First-principles data

With r²SCAN, we obtain for an atomically thin sheet of yttrium(III) chloride (YCl<sub>3</sub>) a mean distance to the nearest neighbour of 2.647 Å, a height between the outermost atoms of 2.970 Å, a lattice constant a of 6.901 Å and a mean distance from the Y site to its 6 nearest neighbours of 2.647 Å.
With PET-OMat-S (machine-learned potential), we obtain for ThRh<sub>2</sub>Si<sub>2</sub> (I4/mmm) a volume of 17.2 Å³/atom.
In the lab, SrHfO3 (Pnma) shows a band gap of 6.1 eV (film, spectroscopic ellipsometry). Calculations on tetragonal perovskite strontium hafnium oxide with HSE yield a theoretical smallest direct gap of 5.769 eV.
With r²SCAN, we obtain for Cs<sub>2</sub>Sn<sub>2</sub>Cl<sub>3</sub>Br<sub>3</sub> (Pmm2) ((001) biaxial strain, ε<sub>∥</sub> = +2.4%, ε<sub>⊥</sub> = 0) a mean electron effective mass of 0.26 m_e.
With r²SCAN, we obtain for Pb<sub>6</sub>C<sub>5</sub>Ge (P31m) a formation energy of 1.24 eV/atom.
With HSE, we obtain for SrCaTi<sub>2</sub>O<sub>6</sub> (I-42m) a theoretical smallest direct gap of 3.632 eV.
Calculations on GeSi<sub>5</sub>N<sub>8</sub> (Pm) ([010] axis strained uniaxially by +1.5%) with PET-MAD-S 1.6 (machine-learned potential) yield a lowest optical phonon at the zone centre (negative if imaginary) of 153.3 cm⁻¹.
With DFT-LDA, we obtain for CuZn (R-3m) a density of states within about 0.2 eV of the Fermi level of 0.270 states/eV per atom.
With r²SCAN, we obtain for GaAlO<sub>3</sub> (R-3c) a lowest optical phonon at the zone centre (negative if imaginary) of -175.9 cm⁻¹.
Calculations on cobalt metal (Co) (Fm-3m) (spin-paired calculation) with DFT-LDA yield a density of states within about 0.4 eV of the Fermi level of 2.079 states/eV per atom and an energy relative to the ferromagnetic start of 54.73 meV per Co atom.
In experiments on SiC (phase not stated), the bulk modulus is 230.2 GPa (Birch-Murnaghan fit to 68.4 GPa with K0' = 4, diamond anvil cell compression). With GFN1-xTB (tight binding), we obtain for carborundum (SiC) (P-6m2) a bulk modulus of 198 GPa.
With r²SCAN, we obtain for K<sub>2</sub>PNO<sub>6</sub> (Pm) (remark: doubtful: it includes the strain energy of another functional's geometry) a formation energy of -1.63 eV/atom.